Within HSE06, Sc2SiO5 in P-1, #2 is found to have a calculated least direct gap of 5.93 eV, a density of 3.54 g/cm³ and an energy above competing phases of 30 meV/atom. When Sc2SiO5 (C2/c) is measured, the density is 3.49 g/cm³.

Tm3Al5O12 garnet was studied in HSE06 (remark: 4f levels left out), where its calculated least direct gap equals 6.58 eV.

CuScS2 in C2/m was studied in HSE06, where its calculated least direct gap equals 1.98 eV. Experimentally, CuScS2 (P3m1) has a smallest direct gap of 2.3 eV (optical absorption).

Within HSE06, CuZnAsO4 in R3, #146 is found to have a calculated least direct gap of 1.59 eV, a calculated band gap with spin-orbit coupling of 1.55 eV, a density of 4.59 g/cm³ and an energy above competing phases of 37 meV/atom.

Within HSE06, Ag2BeGa2O5 (silver beryllium gallium oxide) in R3m, #160 is found to have a calculated least direct gap of 3.76 eV and a calculated band gap with spin-orbit coupling of 2.37 eV.

Within HSE06, BaTeI in Immm, #71 is found to have a calculated least direct gap of 1.84 eV.

Within HSE06, BP in P6_3mc, #186 is found to have a calculated least direct gap of 4.01 eV. Experiment gives BP (F-43m) a smallest direct gap of 4.25 eV (film, photo- and electroreflectance).

Ba2Ca3B2C3N4 in Fmmm, #69 was studied in HSE06, where its calculated least direct gap equals 1.57 eV and its calculated band gap with spin-orbit coupling equals 1.24 eV.

Within HSE06, GaCrO3 (gallium chromium oxide) in R3c, #161 is found to have a calculated least direct gap of 4.44 eV, a density of 5.83 g/cm³ and an energy above competing phases of 30 meV/atom.

AlIrCl6 (aluminum iridium chloride) in R3, #146 was studied in HSE06, where its calculated least direct gap equals 3.87 eV and its calculated band gap with spin-orbit coupling equals 3.78 eV.

Ba2AlTaO6 (barium aluminum tantalum oxide) in P6_3mc, #186 was studied in HSE06, where its calculated least direct gap equals 5.07 eV, its calculated band gap with spin-orbit coupling equals 5.03 eV, its density equals 7.42 g/cm³ and its energy above competing phases equals 25 meV/atom.

double perovskite La2MgZrO6 was studied in HSE06, where its calculated least direct gap equals 5.98 eV, its density equals 6.16 g/cm³ and its energy above competing phases equals 17 meV/atom.

Within r²SCAN, Ti2OsIr2Ge2 (titanium osmium iridium germanide) in F-43m, #216 is found to have a calculated least direct gap of 0.67 eV.

Te3SO12 in P-1, #2 was studied in HSE06, where its calculated least direct gap equals 2.11 eV.

Within HSE06, Cs2ZnSnSe4 in P2/c is found to have a calculated least direct gap of 2.84 eV.

beta-NaFeO2-type LiGaSe2 was studied in r²SCAN+rVV10, where its calculated least direct gap equals 2.75 eV. When it is measured, the band gap is 3.34 eV (single crystal, 298 K).

Within HSE06, Pb2Bi2O4Te in I4/mmm, #139 is found to have a calculated least direct gap of 1.77 eV.

Within HSE06, chalcopyrite AgAlTe2 is found to have a calculated least direct gap of 2.12 eV and a calculated band gap with spin-orbit coupling of 1.91 eV. In experiments on AgAlTe2 (I-42d), the band gap is 2.27 eV (chalcopyrite, direct) and the band gap is 2.27 eV.

TiSn6O8 (titanium tin oxide) in I-4, #82 was studied in HSE06, where its calculated least direct gap equals 2.90 eV.

MgTa2O6 (magnesium tantalum oxide) in Fddd, #70 was studied in HSE06, where its calculated least direct gap equals 4.96 eV, its density equals 7.13 g/cm³ and its energy above competing phases equals -51 meV/atom. In experiments on MgTa2O6 (P42/mnm), the optical gap is 4.28 eV (at an unstated temperature, from the absorption edge in transmission, on a single crystal).

Within r²SCANh, Mg2TiO3 (magnesium titanium oxide) in P-6m2, #187 is found to have a calculated least direct gap of 2.25 eV, a density of 4.31 g/cm³ and an energy above competing phases of 86 meV/atom.

Within HSE06, Sr2MgHgP2F2 in P-4m2, #115 is found to have a calculated least direct gap of 1.85 eV.

K3CuTe2 (potassium copper telluride) in R-3c, #167 was studied in HSE06, where its calculated least direct gap equals 3.17 eV and its calculated band gap with spin-orbit coupling equals 2.78 eV.

Na3CrO4 in Pmn21 was studied in r²SCAN, where its calculated least direct gap equals 0.47 eV.

Within HSE06, TaNbO5 in C2 is found to have a calculated least direct gap of 4.45 eV.

chalcopyrite MgGeP2 was studied in HSE06, where its calculated least direct gap equals 2.07 eV and its calculated band gap with spin-orbit coupling equals 2.07 eV. Experimentally, MgGeP2 (sphalerite, F-43m) has a band gap of 2.0 eV.

Within HSE06, Ag2CdSnTe3S in Cm, #8 is found to have a calculated least direct gap of 0.66 eV and a calculated band gap with spin-orbit coupling of 0.54 eV.

LiAl7O2N6 in Pmc2_1, #26 was studied in HSE06, where its calculated least direct gap equals 5.46 eV.

BaCuScTe3 (barium copper scandium telluride) in Cmcm, #63 was studied in HSE06, where its calculated least direct gap equals 1.28 eV and its calculated band gap with spin-orbit coupling equals 0.65 eV.

Sm2Ge2O7 in Fd-3m, #227 was studied in HSE06 (remark: 4f levels left out), where its calculated least direct gap equals 4.84 eV and its calculated band gap with spin-orbit coupling equals 4.65 eV.

Tl2Pb2O3 in R-3m was studied in HSE06, where its calculated least direct gap equals 0.43 eV.

Within HSE06, CsYTe4 (cesium yttrium telluride) in I4/mcm, #140 is found to have a calculated least direct gap of 1.48 eV and a calculated band gap with spin-orbit coupling of 0.64 eV.